Calculated properties

Zr4PtZn in C2/m | PET-OMAD-S (machine-learned potential) | mean atomic volume 19.5 Å³ per atom
willemite-II Si3N4 | SevenNet-0 (machine-learned potential) | mean atomic volume 9.7 Å³ per atom; vs observed: Si3N4 (P63/m): volume = 10.39 Å³/atom (150 K, diffraction)
Ag2Cu3Cl4Br in No. 160 | PET-OMat-S (machine-learned potential) | formation enthalpy -0.50 eV per atom
TaW6 in C2/m, (001) surface, 21.1 Å film | DFT (LDA) | DOS within ~0.2 eV of EF 0.512 states/eV per atom
CaCd2P2 in No. 164 | DFT-HSE06 | calculated maximum gap around the Fermi energy 1.787 eV | calculated HOMO-LUMO gap 1.787 eV; vs observed: band gap = 1.58 eV (powder, photoluminescence)
Sn2GeSSe5, sheet | DFT-r2SCAN | unit-cell parameter a 3.739 Å | lattice constant b 19.40 Å | thickness t measured between outermost atomic centres 3.220 Å
B6P5N in No. 157 | DFT-PBEsol (remark: doubtful) | average high-frequency dielectric constant 9.106 | n_avg (long-wavelength limit, mean over directions) 3.018
Y2ScGaAlN5 in No. 8 | PET-OMAD-S (machine-learned potential) | highest Γ-point phonon frequency of the simulation cell 649.6 cm-1
Sb4SeS3Te2 in No. 6 | PBE+D3(BJ) | mean atomic volume 26.7 Å³ per atom
In4Ga2Al3Sb3As6 in No. 8 | PET-OMAD-S (machine-learned potential) | isotropic shear modulus μ (Hill approximation) 25.92 GPa | VRH-averaged elastic modulus E 66.91 GPa | highest Γ-point phonon frequency of the simulation cell 314.4 cm-1 | ΔH_mix relative to Ga2AlSbAs2 (P3m1) and In2AlSbAs2 (P3m1) 1.463 meV/atom
Ba2LaNbO6(010) in No. 12, 6.1 Å film | DFT-PBE | IP 4.58 eV
InGaPSb in No. 160 | DFT-PBE | unit-cell parameter a 4.287 Å | lattice constant c 21.42 Å | ρ 4.929 g/cm³ | average nearest-neighbor distance 2.594 Å | shortest interatomic distance 2.557 Å
Cd2ZnTe3 in No. 8, substitutional Ag impurity at the Zn site (Ag_{Zn}), 1 in 5 | r2SCAN+rVV10 | substitution energy E_sub 1.47 eV
HfZr3Si4 in No. 6 | rVV10 | DOS within ~0.4 eV of EF 0.292 states/eV per atom
trigonal BaSi2 in No. 164, neutral Si-site vacancy (V_{Si}), 54-atom cell, Si-rich | DFT-PBE | E_form 0.82 eV
Cd5S2Se2Te in No. 44 | DFT-PBEsol | isotropic shear modulus μ (Hill approximation) 15.92 GPa | VRH-averaged elastic modulus E 43.40 GPa | Hill-averaged Poisson ratio 0.363 | longitudinal wave velocity of the polycrystalline aggregate 3.688 km/s | transverse elastic wave velocity in the polycrystal 1.711 km/s